With r2SCAN+U, we obtain for rhodochrosite (MnCO3) [R-3c, no. 167] a single-crystal elastic constant C11 of 216 GPa, a single-crystal elastic constant C12 of 91.8 GPa, a single-crystal elastic constant C13 of 74.1 GPa, a single-crystal elastic constant C33 of 125 GPa, a single-crystal elastic constant C44 of 42.8 GPa and a single-crystal elastic constant C14 of 17.5 GPa. In the lab, MnCO3 (R-3c) shows a C11 of 224 GPa (Brillouin scattering), a C12 of 93 GPa (Brillouin scattering), a C13 of 76 GPa (Brillouin scattering), a C33 of 133 GPa (Brillouin scattering) and a C44 of 44.5 GPa (Brillouin scattering).
Calculations on orthorhombic La$_{3}$Ir$_{2}$Cu$_{2}$Si$_{4}$ [Immm, no. 71] with DFT-r2SCAN yield an interband imaginary permittivity ε″ at 3 eV of 11 and an interband imaginary permittivity ε″ at 5 eV of 8.7.
With r2SCAN+rVV10, we obtain for orthorhombic Ag$_{2}$Te$_{2}$O$_{5}$ [Ima2, no. 46] a pressure coefficient of the band gap dE_g/dP of -15.0 meV/GPa, a calculated dE_g/d ln V of 0.71 eV and a hydrostatic bulk modulus of 47.1 GPa.
Calculations on rhombohedral Rb$_{3}$Tm$_{3}$ThTe$_{8}$ [R-3m, no. 166] with r2SCAN+rVV10 yield an electron band mass of 0.71 m_e.
With DFT-r2SCAN, we obtain for HfRhIrCu [Pmmm] a real part of the dielectric constant at a wavelength of 633 nm of 16 and an absorptive part ε$_{2}$ of the complex permittivity for 633 nm light of 32.
Calculations on AuSe6Cl2 [P-1] with r2SCAN+rVV10 yield an energy separation to the next valence band of the same spin of 0.39 eV.
With DFT-r2SCAN, we obtain for PrVO4 [I41/amd] a bulk modulus B$_{0}$ of 124 GPa.
Calculations on monoclinic C$_{4}$H$_{12}$N$_{4}$O$_{6}$ [C2/c, no. 15] with r2SCAN+rVV10 yield a pressure coefficient of the band gap dE_g/dP of -22.4 meV/GPa, a calculated dE_g/d ln V of 0.35 eV, a calculated a$_{V}$ (lowest direct gap) of 0.35 eV and a hydrostatic bulk modulus of 15.6 GPa.
With DFT-r2SCAN, we obtain for tetragonal Yb$_{2}$SnGe$_{2}$ [P4/mbm, no. 127] a ΔH$_{f}$ of -0.70 eV atom⁻¹.
Calculations on Cs4KLiFe2F12 [R-3m] with r2SCAN+U shifted to the HSE06 gap yield a photon energy at which the direct absorption coefficient reaches 1 μm⁻¹ of 6.22 eV, a calculated absorption onset relative to the band gap of 0.85 eV, a photon energy at which the direct absorption coefficient reaches 10 μm⁻¹ of 6.49 eV, an α$_{direct}$ at λ = 589 nm of 0.00 per μm and a η$_{max}$ of an ideal 0.5 μm thick solar cell (direct transitions only) of 0.0 %.
With DFT-r2SCAN, we obtain for hexagonal NbNiIr [P6$_{3}$/mmc, no. 194] a CIELAB lightness L* of 78, a color coordinate a* of -5, a CIELAB b* of -4 and a CIELAB chroma of 6.
Calculations on triclinic In$_{2}$CrSnCl$_{6}$ [P-1, no. 2] with r2SCAN+U+rVV10 yield a magnetic moment of 0.00 μB per atom.
With DFT-r2SCAN, we obtain for trigonal Sc$_{3}$Cu$_{2}$Ga [P-3m1, no. 164] (remark: metallic, and in good metals electrons carry most of the heat) a B/G of 2.11, a P-wave velocity V$_{P}$ of 5.39 km/s, a S-wave velocity V$_{S}$ of 2.91 km/s, an average elastic wave velocity v$_{m}$ of 3.24 km/s, a Debye temperature T$_{D}$ of 371 K and a κ$_{min}$ of 0.92 W/(m K).
With r2SCAN+U, we obtain for triclinic V$_{2}$(PO$_{4}$)$_{3}$ [P-1, no. 2] a B/G of 1.34, a P-wave velocity V$_{P}$ of 6.41 km/s, a S-wave velocity V$_{S}$ of 3.92 km/s, an average elastic wave velocity v$_{m}$ of 4.33 km/s, a Debye temperature T$_{D}$ of 553 K and a κ$_{min}$ of 1.5 W/(m K).
Calculations on triclinic Cr$_{2}$TcAsO$_{6}$ [P1, no. 1] with r2SCAN+U yield an on-site magnetic moment m_Tc of -1.40 μ_B.
With r2SCAN+rVV10, we obtain for Tl2InGaSe4 [I-4] an E(VB) − E(VB−1) of 0.50 eV.
Calculations on tetragonal RuAgSn$_{4}$ [I4/mcm, no. 140] with DFT-r2SCAN yield an electronic density of states N(E$_{F}$) with SO coupling of 0.40 per eV per atom.
With r2SCAN+rVV10, we obtain for orthorhombic Pu$_{2}$OSeBr$_{2}$ [Pmc2$_{1}$, no. 26] a formation energy relative to the convex hull of 74 meV atom⁻¹, a cohesion energy of 5.01 eV atom⁻¹ and a mass density of 7.72 g cm⁻³.
With DFT-r2SCAN, we obtain for monoclinic Y$_{3}$RuAg [C2/m, no. 12] a per-atom electron population of the occupied Y(4d) states of 2.0, a band center ε_4d − E$_{F}$ of occupied Y states of -1.73 eV, a per-atom electron population of the occupied Ru(4d) states of 7.5, a band center ε_4d − E$_{F}$ of occupied Ru states of -2.09 eV, a per-atom electron population of the occupied Ag(4d) states of 9.8 and a band center ε_4d − E$_{F}$ of occupied Ag states of -5.09 eV.
With DFT-r2SCAN, we obtain for monoclinic BaPdGa [C2/m, no. 12] a σ$_{abs}$/V for a small spherical nanoparticle in water at λ = 400–700 nm of 32 μm²/μm³ and a σ$_{abs}$/V for a small spherical nanoparticle in water at λ = 700–1350 nm of 5.4 μm²/μm³.
With DFT-r2SCAN, we obtain for Sc2CuGa2 [C2/m] a free-carrier plasma frequency of 2.90 eV, a square root of the mean-square Fermi velocity of 3.42 ×10⁵ m/s, a resistivity–mean free path product (ρλ) of 21.5 ×10⁻¹⁶ Ω m², a lowest plasma frequency ω$_{p}$ of 2.26 eV, a max. plasma freq. of 3.50 eV and a ρ × λ (best axis) of 15.3 ×10⁻¹⁶ Ω m².
With r2SCAN+rVV10, we obtain for cubic Ac$_{3}$SnN [Pm-3m, no. 221] a per-atom electron population of the occupied Sn(5p) states of 2.7, a band center ε_5p − E$_{F}$ of occupied Sn states of -2.14 eV, a per-atom electron population of the occupied N(2p) states of 3.8 and a band center ε_2p − E$_{F}$ of occupied N states of -3.16 eV.
Calculations on orthorhombic Y$_{6}$Mn$_{2}$In [Immm, no. 71] with DFT-r2SCAN yield a magnetic moment of 0.00 μB per atom.
Calculations on cubic Nb$_{6}$SnBi [Pm-3, no. 200] with DFT-r2SCAN yield an interband imaginary permittivity ε″ at 3 eV of 22 and an interband imaginary permittivity ε″ at 5 eV of 9.0.